Computed values

Task: estimate the GGA-PBEsol result for tetragonal PbHg2MgS4 (lead mercury magnesium sulfide) (I-4, no. 82).
Answer: stiffness matrix element C33 61.72 GPa, stiffness matrix element C44 2.94 GPa, highest zone-center phonon frequency of the computed cell 318.0 cm-1, Poisson's ratio (Voigt–Reuss–Hill average) 0.452, longitudinal wave velocity of the polycrystalline aggregate 3.167 km s⁻¹ and speed of sound (shear waves, polycrystal) 0.941 km s⁻¹

Q: What does LDA give for tetragonal intermetallic Ti2Rh (I4/mmm, no. 139)?
A: The DOS within ~0.2 eV of E_F is 0.512 states/eV per atom and the Fermi-surface average of v_F is 3.879 10⁵ m/s.

Task: estimate the HSE result for orthorhombic Ba3PdAs4 (barium palladium arsenide) (Immm, no. 71).
Answer: ΔH_f -1.06 eV atom⁻¹

Task: estimate the HSE12 result for Ge3Si (R3m) (+2% biaxial strain in the (0001) plane).
Answer: calculated smallest valence-to-conduction band gap at the same k-point 0.867 eV, strain energy 10.87 meV atom⁻¹ and average in-plane stress (σ_xx + σ_yy)/2 (tensile > 0) 3.992 GPa

Task: estimate the GGA-PBEsol result for V2Pt3 (I4/mmm).
Answer: ΔH_f -0.57 eV atom⁻¹

Task: estimate the GGA-PBEsol result for monoclinic Ag2ZnSiSSe3 (Cm, no. 8) (remark: without LO-TO splitting).
Answer: top zone-centre optical mode 457 cm-1

Task: estimate the GGA-PBEsol result for α-PbO2-type GeO2 (+1.5% shear strain between [010] and [100]).
Answer: lowest Γ-point phonon frequency excluding acoustic modes (imaginary reported as negative) 188.7 cm-1, average ε_∞ 4.591 and long-wavelength index of refraction (isotropic average) 2.143
As measured, unstrained GeO2 (P42/mnm) has an electronic permittivity of 4.1 (in the basal plane). As measured, unstrained GeO2 (phase not stated) has a refractive index of 1.708 (at 589 nm, 4-coordinate polymorph).

Task: estimate the mBEEF result for tetragonal intermetallic Ti4WRu3 (P4/mmm, no. 123).
Answer: volume 14.6 Å³ per atom

Task: estimate the PET-OMAD-S (machine-learned potential) result for Sr2SeTe (R-3m).
Answer: volume 32.8 Å³ per atom

Q: What does HSE give for tetragonal intermetallic AgIn2Au (I4mm, no. 107)?
A: The calculated energy band gap is 0.00 eV.

Q: What does PET-OMAD-S (machine-learned potential) give for orthorhombic intermetallic Mo2PdIr5 (Amm2, no. 38)?
A: The speed of sound (shear waves, polycrystal) is 2.901 km s⁻¹ and the Debye temperature (elastic) is 398.0 K.

Q: What does GGA-PBEsol give for tetragonal Mg2CdZn2Se5 (magnesium cadmium zinc selenide) (I-4m2, no. 119)?
A: The Debye temperature (elastic) is 232.8 K.

Q: What does SCAN give for rhombohedral GeSi6C (R3m, no. 160) (at 10 GPa)?
A: The DOS within ~0.2 eV of E_F is 0.035 states/eV per atom.

Q: What does HSE give for trigonal MgCdSSe (P3m1, no. 156) (-1% biaxial strain in the (0001) plane)?
A: The calculated smallest valence-to-conduction band gap at the same k-point is 2.364 eV.

Q: What does OFR2 give for Ba2SnNbO6 (Fm-3m)?
A: The DOS within ~0.2 eV of E_F is 0.180 states/eV per atom.

Task: estimate the PBEsol+DMFT result for hexagonal Ti3Ir2Si3 (titanium iridium silicide) (P-62m, no. 189).
Answer: largest local d moment surviving at long times in the paramagnet 0.153 μB, maximum equal-time d-shell moment 1.597 μB and m*/m_band 1.149

Task: estimate the r²SCAN result for tetragonal intermetallic SrMgZnGa2 (I-4m2, no. 119) (remark: without LO-TO splitting).
Answer: top zone-centre optical mode 247 cm-1

Q: What does GGA-PBEsol give for In2Ga5Sb7 (I-4m2)?
A: The bulk modulus K is 48 GPa.

Task: estimate the PET-OMAD-S (machine-learned potential) result for Mo2WAl (P4/mmm).
Answer: stiffness matrix element C44 88.99 GPa, Poisson's ratio (Voigt–Reuss–Hill average) 0.357, longitudinal wave velocity of the polycrystalline aggregate 5.323 km s⁻¹, speed of sound (shear waves, polycrystal) 2.511 km s⁻¹ and Debye temperature (elastic) 339.8 K

Task: estimate the GGA-PBEsol result for monoclinic HfSiC2 (Cm, no. 8) (remark: doubtful).
Answer: average ε_∞ 11.94 and long-wavelength index of refraction (isotropic average) 3.456

Task: estimate the GGA-PBEsol result for orthorhombic Al4PAsSb2 (Pmm2, no. 25).
Answer: hole effective mass m_h* harmonically averaged over directions 0.222 m_e, polycrystalline shear modulus in the Voigt-Reuss-Hill approximation 33.74 GPa, polycrystalline Young's modulus (Hill) 86.24 GPa, Poisson's ratio (Voigt–Reuss–Hill average) 0.278 and hardness (Vickers, empirical estimate) 5.095 GPa

Q: What does GGA-PBEsol give for tetragonal intermetallic Ti4TaCo3 (P4/mmm, no. 123) (+1.6% uniaxial strain along [110]) (remark: without LO-TO splitting)?
A: The top zone-centre optical mode is 325 cm-1.

Q: What does PET-OMat-S (machine-learned potential) give for orthorhombic Fe5Si (iron silicide) (Cmmm, no. 65)?
A: The lowest Γ-point phonon frequency excluding acoustic modes (imaginary reported as negative) is 121.8 cm-1.

Q: What does EAM (force field) give for TiNiCo5 (P4/mmm) (remark: doubtful: it relaxed to a cell whose proportions differ from the given one's by over 8%)?
A: The stiffness matrix element C44 is 80.99 GPa and the Poisson's ratio (Voigt–Reuss–Hill average) is 0.350.

Task: estimate the GGA-PBEsol result for Heusler HfPd2Sn (Fm-3m, no. 225) (+1.6% biaxial strain in the (001) plane).
Answer: DOS within ~0.2 eV of E_F 0.394 states/eV per atom, Fermi-surface average of v_F 5.147 10⁵ m/s, strain energy -0.945 meV atom⁻¹ and average in-plane stress (σ_xx + σ_yy)/2 (tensile > 0) -0.370 GPa

Q: What does HSE give for TiIrGe (P63/mmc)?
A: The calculated energy band gap is 0.00 eV.
Measurements on TiIrGe (Pnma) find a band gap of 0 eV (a metal, no gap).

Task: estimate the r²SCAN result for Ru2Cu2Zn3Cd (Fmmm) (-1% biaxial strain in the (001) plane).
Answer: lowest Γ-point phonon frequency excluding acoustic modes (imaginary reported as negative) 59.14 cm-1

Q: What does r²SCAN give for rhombohedral Au2ZnSb (gold zinc antimonide) (R3m, no. 160)?
A: The ΔH_f is -0.06 eV atom⁻¹.

Q: What does HSE give for rhombohedral PbBi2SnO6 (lead bismuth tin oxide) (R3, no. 146)?
A: The calculated energy band gap is 3.40 eV.

Task: estimate the GGA-PBEsol result for D022 TaPt3.
Answer: bulk resistivity × MFP, directional mean 14.32 10⁻¹⁶ Ω m², in-plane ρ_0 × λ (⊥ c) 15.89 10⁻¹⁶ Ω m², ρλ along the c-axis 11.96 10⁻¹⁶ Ω m², Poisson's ratio (Voigt–Reuss–Hill average) 0.313, longitudinal wave velocity of the polycrystalline aggregate 4.731 km s⁻¹ and speed of sound (shear waves, polycrystal) 2.469 km s⁻¹

Q: What does GGA-PBEsol give for monoclinic Na2YBiTe3Se (Pm, no. 6) (+1% biaxial strain in the (010) plane)?
A: The calculated smallest valence-to-conduction band gap at the same k-point is 1.550 eV.

Q: What does r²SCAN give for hexagonal CaCuGe (calcium copper germanide) (P-6m2, no. 187) (on the lattice of SrCuGe)?
A: The DOS within ~0.2 eV of E_F is 0.486 states/eV per atom, the Fermi-surface average of v_F is 6.109 10⁵ m/s, the Drude ħω_p (rms average over x, y and z) is 5.024 eV, the Drude ħω_p (ab-plane component) is 5.835 eV, the c-axis unscreened plasma energy is 2.760 eV and the bulk resistivity × MFP, directional mean is 14.46 10⁻¹⁶ Ω m².